Simulation summary

With HSE06 hybrid DFT, we obtain for Ga$_2$Al$_2$BAs$_5$ (R3m, #160) a volume per atom of 21 Å³ per atom.
As measured, NbTe2 (C2/m) has a volume of 26.20 Å³/atom (diffraction). Calculations on 2H-NbTe$_2$ (P6$_3$/mmc, #194) with r²SCAN+D3(BJ) yield a volume per atom of 27 Å³ per atom.
Calculations on Sr4CuNi3Ge2Si2 (Fmm2) with MACE-MPA-0 (machine-learned potential) yield a volume per atom of 23 Å³ per atom.
Calculations on Ba2STe (Pmmn) with r2SCAN meta-GGA yield a volume per atom of 38 Å³ per atom.